Computed values

Compound, Symmetry, System, measured, Theory, Result
Hf5Se4, #87, -, -, r2SCAN, unit cell dimension a 10.41 Å; lattice parameter c 3.516 Å
Rh6B2Sn3Bi2, #189, -, -, r2SCAN, unit cell dimension a 6.696 Å; lattice parameter c 5.639 Å
chalcopyrite copper gallium sulfide, -, "Te(Cu), 1 of 8 replaced", -, r2SCAN, unit cell dimension a 5.377 Å; lattice parameter c 10.75 Å; ⟨d⟩ from the doped site to its 4 NNs 2.683 Å; volumetric strain based on volume per atom 4.442 %
Ba2AuAg3Sn4, #115, -, -, r2SCAN, unit cell dimension a 4.836 Å; lattice parameter c 11.45 Å
RuB2, Pmmn, "Lu substituting for Ru, 1 in 8", -, r2SCAN, unit cell dimension a 2.888 Å; b lattice parameter 4.656 Å; lattice parameter c 4.130 Å; ⟨d⟩ from the doped site to its 8 NNs 2.347 Å; volumetric strain based on volume per atom 3.268 %
lanthanum monogermanide, #63, -, "a = 4.559, b = 13.766, c = 6.745 Å (diffraction, on the paper's own axes)", r2SCAN, unit cell dimension a 4.586 Å; b lattice parameter 13.86 Å; lattice parameter c 6.778 Å; crystal density 6.524 g/cm^3; average nearest-neighbor distance ⟨dNN⟩ 2.900 Å; minimum interatomic distance 2.625 Å
Ga3AlSb4, #115, "Cd(Ga) (site 1 of 2), 1 of 12 replaced", -, r2SCAN, unit cell dimension a 4.348 Å; lattice parameter c 12.39 Å; ⟨d⟩ from the doped site to its 4 NNs 2.765 Å; volumetric strain based on volume per atom 0.963 %
ScRhCu2, P4/mmm, -, -, r2SCAN, unit cell dimension a 3.717 Å; lattice parameter c 4.039 Å